First-principles data

Task: estimate the r²SCAN result for trigonal Co4Fe3Ge2 (space group #164).
Answer: largest site-resolved magnetic moment 3.06 Bohr magnetons, μ_0M_s 1.62 T, unsigned degree of spin polarisation at EF 41 % and ferromagnetic stabilization energy relative to the lowest competing magnetic order 103 meV per magnetic atom

Q: What does AMSET without the carriers' screening of phonons (r²SCAN's bands fitted to HSE06's, with spin-orbit coupling) give for cubic ordered Ga0.875Al0.125As (space group #216)?
A: The fraction of hole scattering due to polar phonons in the pure crystal at 600 K is 88 %, the best-to-worst-axis S²σ ratio at 600 K from AMSET, at the hole concentration that maximises the best-axis S²σ is 1.0, the (S²σ)_max for hole doping along the highest-PF axis (AMSET, T = 600 K) is 38.8 μW/(cm K²), the p-type conductivity at p = 10¹⁹ cm⁻³ and 600 K (AMSET) is 122 S/cm and the AMSET carrier mobility at a p-type doping level of 10¹⁹ cm⁻³ and T = 600 K is 76 cm²/(V s).

Task: estimate the Boltzmann equation in the hybrid HSE06 result for orthorhombic AlCuSeS (space group #24).
Answer: proportion of lattice thermal conductivity due to interband phonon tunnelling at 300 K (Boltzmann transport, HSE06) 3.00 %, ratio of maximum to minimum directional lattice thermal conductivity at 300 K from the Boltzmann transport equation with HSE06 1.10, lowest directional lattice thermal conductivity at 300 K from the Boltzmann transport equation with HSE06 4.63 W/(m·K), mean frequency-normalised phonon linewidth at 300 K from HSE06 Boltzmann transport 2.90 % and orientation-averaged phonon thermal conductivity at 300 K calculated with the HSE06 hybrid functional 4.91 W/(m·K)

Q: What does r²SCAN give for tetragonal SnHg2SiP4 (space group #82)?
A: The K0 is 74 GPa.

Q: What does r²SCAN give for olivine Mn2GeS4?
A: The calculated direct gap Eg^dir is 1.14 eV.

Task: estimate the rev-vdW-DF2 result for rhombohedral La2TeI2 (space group #166).
Answer: crystal density 5.73 g/cm³, energy relative to the most stable decomposition products -2 meV atom⁻¹ and total DOS at the Fermi energy 0.57 per eV per atom

Task: estimate the HSE06 result for tetragonal ordered InAs0.5P0.5 (space group #115).
Answer: a-axis lattice thermal conductivity at 300 K (BTE, HSE06) 49.05 W/(m·K), b-axis lattice thermal conductivity at 300 K (HSE06, phonon BTE) 49.05 W/(m·K), BTE-predicted c-direction phonon thermal conductivity κph at 300 K in HSE06 45.87 W/(m·K), HSE06 BTE mean free path Λ50 at 50% thermal conductivity accumulation at 300 K 1413.2 nm, Tr(κL)/3 of the isotope-pure crystal at 300 K from the phonon Boltzmann equation with HSE06 48.13 W/(m·K) and fraction of the scattering of heat-carrying phonons arising from four-phonon (4ph) processes in an HSE06 Boltzmann transport calculation at 300 K 27.9 %

Task: estimate the r²SCAN result for tetragonal Ni2YGe3 (space group #139).
Answer: calculated VBM–CBM gap 0.0 eV

Task: estimate the HSE06 result for pyrochlore V2Lu2O7 (space group #227).
Answer: ω_max(Γ) in HSE06 without LO-TO splitting 791 cm^-1

Task: estimate the Eliashberg theory (on r²SCAN's linear response, with PBEsol's spin-orbit correction) result for rhombohedral AuIrTh2 (space group #166).
Answer: linear specific heat coefficient γel (r2SCAN, incl. any SOC correction) 12.10 mJ/(mol K²), anisotropic Eliashberg Tc (r2SCAN, with any spin-orbit correction) 1.0 K, total EPC strength 0.60, isotropic Eliashberg Tc 0.9 K, r2SCAN London penetration depth λL in the clean limit, including any SOC correction 85 nm and coherence length ξ of the defect-free superconductor from r2SCAN, with any correction for spin-orbit interaction 309 nm

Task: estimate the r²SCAN result for Sc3PbS (space group Pnma).
Answer: crystal density 5.65 g/cm³, energy relative to the most stable decomposition products 56 meV atom⁻¹, cohesive energy of the solid 4.68 eV per atom and total DOS at the Fermi energy 0.84 per eV per atom

Task: estimate the r²SCAN result for a (011) slab of orthorhombic Fe11VY (space group #44).
Answer: surface formation energy 2.1 J m-2

Q: What does HSE06 give for orthorhombic Sn2Ca3O7 (space group #36)?
A: The calculated direct gap Eg^dir is 4.48 eV and the calculated band gap with SOC is 4.45 eV.

Task: estimate the r²SCAN result for Ta10Al6B (space group P-31m).
Answer: K0 190 GPa

In the lab, V2Cu5O10 (P21/c) shows a band gap of 2.03 eV (film, spectroscopic ellipsometry).
Q: What does r²SCANh give for monoclinic V2Cu5O10 (space group #14)?
A: The calculated VBM–CBM gap is 2.2 eV.

Task: estimate the r²SCAN result for orthorhombic SnTi3.
Answer: largest site-resolved magnetic moment 0.91 Bohr magnetons, μ_0M_s 0.00 T, unsigned degree of spin polarisation at EF 0.00 % and ferromagnetic stabilization energy relative to the lowest competing magnetic order -33 meV per magnetic atom

Measurements on CaWO4 (I41/a) find a thermal conductivity of 4.6 W/(m K) (single crystal).
Task: estimate the HSE06 result for CaWO4 (space group I41/a).
Answer: a-axis lattice thermal conductivity at 300 K (BTE, HSE06) 2.41 W/(m·K), b-axis lattice thermal conductivity at 300 K (HSE06, phonon BTE) 2.41 W/(m·K), BTE-predicted c-direction phonon thermal conductivity κph at 300 K in HSE06 2.30 W/(m·K), HSE06 BTE mean free path Λ50 at 50% thermal conductivity accumulation at 300 K 7.6 nm, Tr(κL)/3 of the isotope-pure crystal at 300 K from the phonon Boltzmann equation with HSE06 2.38 W/(m·K) and fraction of the scattering of heat-carrying phonons arising from four-phonon (4ph) processes in an HSE06 Boltzmann transport calculation at 300 K 5.9 %

Task: estimate the Boltzmann equation in the hybrid HSE06 result for monoclinic HgGd2O4 (space group #12).
Answer: proportion of lattice thermal conductivity due to interband phonon tunnelling at 300 K (Boltzmann transport, HSE06) 6.54 % and mean frequency-normalised phonon linewidth at 300 K from HSE06 Boltzmann transport 2.52 %

Task: estimate the r²SCAN+rVV10 with independent particles and HSE06's gap, at long wavelengths result for tetragonal ordered AlSb0.5As0.5 (space group #122).
Answer: long-wavelength birefringence in the independent-particle approximation 0.005 and long-wavelength refractive index (IPA) 3.02

Task: estimate the r²SCAN result for a (310) slab of antiperovskite InSc3C.
Answer: surface formation energy 1.9 J m-2

Q: What does r²SCAN+rVV10 give for monoclinic AlCdCuTe3 (space group #8)?
A: The lattice thermal conductivity along the most conductive direction at 300 K (BTE, r2SCAN) is 6.36 W/(m·K).

Q: What does HSE06 give for monoclinic antimony telluroiodide (space group #12)?
A: The calculated direct gap Eg^dir is 1.62 eV.

Q: What does r²SCAN give for YPdGa (space group Pnma)?
A: The K0 is 103 GPa.

Task: estimate the r²SCAN+rVV10 result for a (110) slab of monoclinic Rb2Sb3Te6 (space group #12).
Answer: surface formation energy 0.3 J m-2

Q: What does Ziman's formula (on r²SCAN's electron-phonon coupling, with PBEsol's spin-orbit correction) give for 312 MAX phase SnTi3C2?
A: The d ln ρe-ph/dT at T = 300 K (r2SCAN, SOC-corrected where applicable) is 0.447 % per K.

Q: What does PBE0 give for Dy2MgTiO6 (space group P21/c) (remark: 4f moments left out)?
A: The net magnetization is 0.0 μ_B/atom.

Task: estimate the HSE06 result for monoclinic InMg2CuSe4 (space group #8).
Answer: calculated direct gap Eg^dir 1.03 eV

Task: estimate the r²SCAN result for BaPt(BO3)2 (space group R-3).
Answer: crystal density 5.97 g/cm³, energy relative to the most stable decomposition products 26 meV atom⁻¹ and cohesive energy of the solid 5.91 eV per atom

Task: estimate the r²SCAN result for orthorhombic Cu3AsSe2S2 (space group #31).
Answer: K0 74 GPa

Task: estimate the HSE06 result for Ag2In2Te3S (space group C2).
Answer: calculated direct gap Eg^dir 1.06 eV

Measurements on BaTiO3 (P4mm) find an electronic permittivity of 5.76 (approximate, square of visible refractive index 2.4).
Q: What does r²SCAN give for orthorhombic barium titanate (space group #38)?
A: The r2SCAN high-frequency relative permittivity is 5.29.

Q: What does r²SCAN give for CaGeF6 (space group R-3)?
A: The net magnetization is 0.0 μ_B/atom.